Calculated properties

AsH (space group Ama2) by DFT (LDA) → calculated band gap 0.50 eV
FeOCl-type zirconium nitride bromide by MN12-SX → calculated band gap 3.19 eV
SrPtO3 (space group Imma) by evGW@r2SCAN → calculated band gap 1.33 eV
LiCdInSe3 (space group Cm), +1.2% (001) biaxial strain by DFT (LDA) → calculated band gap 1.00 eV
Cu3PS4 (space group I-42m) by hybrid DFT (HSE06) → calculated band gap 2.12 eV
ScAlN2 (space group P3m1), at a pressure of 2.5 GPa by GW (G0W0 from HSE06) → calculated band gap 4.82 eV
ditungsten nitride (space group P63/mmc), +1.5% (10-10) biaxial strain by DFT (r2SCAN) → calculated band gap 0.00 eV
6H-carborundum, -0.5% (10-10) biaxial strain by MGGAC → calculated band gap 2.74 eV [experimental value: unstrained SiC (6H, P63mc): band gap = 3.0 eV (UV-Vis-NIR transmission)]
In5N2P2As (space group R3m), +2.4% (0001) biaxial strain, out-of-plane dimension fixed by hybrid DFT (HSE06) → calculated band gap 0.00 eV
NiAs-type SnCu, -2.4% (10-10) biaxial strain by HSE03 → calculated band gap 0.00 eV
SrLa2Se4 (space group Fd-3m) by DFT (LDA) → calculated band gap 2.17 eV
HfZrMo4 (space group F-43m) by TPSS → calculated band gap 0.00 eV
HgAlSeI (space group P3m1), at the lattice parameters of HgAlTeI by DD-RSH-CAM → calculated band gap 2.17 eV
In2S2Te (space group I41md) by DD-RSH-CAM → calculated band gap 2.92 eV
MnCo (space group Pmma), at a pressure of 2 GPa by HSE12 → calculated band gap 0.00 eV
ZnAs2 (space group I4122) by DFT-PBEsol → calculated band gap 0.30 eV [experimental value: ZnAs2 (P21/c): band gap = 0.9 eV (298 K)]
Cd4SSe3 (space group R3m), -1% (0001) biaxial strain by DFT-PBEsol → calculated band gap 0.50 eV
Rb2I2BrCl (space group Cm) by MS2 → calculated band gap 2.45 eV
indium gallium zinc oxide (space group R3m), shear strain of +4.5% between the [0001] and [11-20] directions by DFT (LDA) → calculated band gap 1.16 eV [experimental value: unstrained InGaZnO4 (R-3m): band gap = 3.27 eV (powder, optical gap)]
Mo2AlC (space group R-3m) by DFT (r2SCAN) → calculated band gap 0.00 eV
CsKRb2Li4Te4 (space group I4mm) by hybrid DFT (HSE06) → calculated band gap 3.08 eV
Y2O2Se (space group P-3m1), -3% uniaxial strain along [11-20], other dimensions held by DFT (r2SCAN) → calculated band gap 2.45 eV
MgCuO2 (space group Cmme), -1.5% [010] uniaxial strain by rev-vdW-DF2 → calculated band gap 0.00 eV
yavapaiite-type SrGeP2O8 (space group C2/m), +0.5% [010] uniaxial strain by r2SCAN+D3(BJ)-ATM → calculated band gap 5.22 eV
Cd3HgSe3Te (space group Cm) by hybrid DFT (HSE06) → calculated band gap 0.85 eV
LaAuSb2 (space group P4/nmm) by DFT-PBEsol → calculated band gap 0.00 eV [experimental value: band gap = 0 eV (a metal, no gap)]
NbMoSi (space group Ima2) by TPSS → calculated band gap 0.00 eV
BaCuAlSi2 (space group I-4m2), +1.6% [001] uniaxial strain by SG4 → calculated band gap 0.00 eV
NbNiSi (space group P4/nmm) by SCAN → calculated band gap 0.00 eV
In4As3Sb (space group R3m), -1.5% (0001) biaxial strain, out-of-plane dimension fixed by DFT (r2SCAN) → calculated band gap 0.00 eV
Cs2HgPbS4 (space group C2) by hybrid DFT (HSE06) → calculated band gap 2.09 eV
InAl3BiAs3 (space group Pm) by r2SCAN+SOC → calculated band gap 0.33 eV